{"compound": "hexagonal Cu9Mg2Ca", "space_group": "P63/mmc, #194", "method": "r2SCAN meta-GGA", "average volume per atom [A^3/atom]": 14.3}
{"compound": "cubic NiMg3O4", "space_group": "Pm-3m, #221", "method": "Boltzmann equation in r2SCAN+U", "remark": "without scattering by spins", "κL,max/κL,min at 300 K from the r²SCAN+U phonon BTE": 1.00, "κ_lat along the lowest-conductivity axis (T = 300 K, BTE, r²SCAN+U) [W m-1 K-1]": 38.07, "r2SCAN+U BTE lattice thermal conductivity κ_lat at 300 K, averaged over x, y and z [W m-1 K-1]": 38.07, "orientationally averaged lattice contribution to the thermal conductivity for a crystallite size of 20 nm at 300 K (DFT+U, r2SCAN functional) [W m-1 K-1]": 9.98}
{"compound": "inverse spinel zinc orthostannate", "space_group": "Imma, #74", "measured": "Zn2SnO4 (Fd-3m): electronic permittivity 4.06 (film, optical reflectance)", "method": "r2SCAN meta-GGA", "electronic contribution to the dielectric constant from r2SCAN": 4.08}
{"compound": "Sc5NbRu6", "space_group": "P-3m1", "method": "r2SCAN meta-GGA", "density ρ [g cm⁻³]": 7.92, "formation energy ΔEcp relative to the most competing phases [meV atom⁻¹]": 5, "cohesion energy [eV per atom]": 5.95, "DOS(EF) [per eV per atom]": 0.56}
{"compound": "Y2AlGe3", "space_group": "Pnma", "system": "(210) surface", "method": "DFT (PBEsol)", "specific surface energy [J m-2]": 1.00}
{"compound": "monoclinic SnZrO4", "space_group": "P2/c, #13", "method": "r2SCANh", "magnetic moment [μB/atom]": 0.00}
{"compound": "sillenite TiBi12O20", "method": "r2SCAN meta-GGA", "formation energy per atom [eV per atom]": -1.49}
{"compound": "rhombohedral Ti3Na2Cl8", "space_group": "R-3m, #166", "measured": "volume 24.20 Å³/atom (diffraction)", "method": "r2SCAN+U", "average volume per atom [A^3/atom]": 24.5}
{"compound": "NaInTe2", "space_group": "I4/mcm", "system": "(310) surface", "method": "r2SCAN+rVV10", "specific surface energy [J m-2]": 0.38}
{"compound": "orthorhombic Cu2AgPS4", "space_group": "Pmn21, #31", "method": "r2SCAN+rVV10", "formation energy per atom [eV per atom]": -0.34}
{"compound": "ScNiIrSi3", "space_group": "I4/mmm", "system": "(116) surface, no spin", "method": "r2SCAN meta-GGA", "specific surface energy [J m-2]": 1.58}
{"compound": "orthorhombic Al2Zn3Ba", "space_group": "Cmcm, #63", "method": "r2SCAN+rVV10", "magnetic moment [μB/atom]": 0.00}